C2H7FeO8P (P21/c): theory against experiment

### Volume
| source | value | notes |
|---|---|---|
| r2SCAN+U+rVV10 | 8.4 Å³/atom | calculated |
| measured | 8.67 Å³/atom | 130 K, diffraction |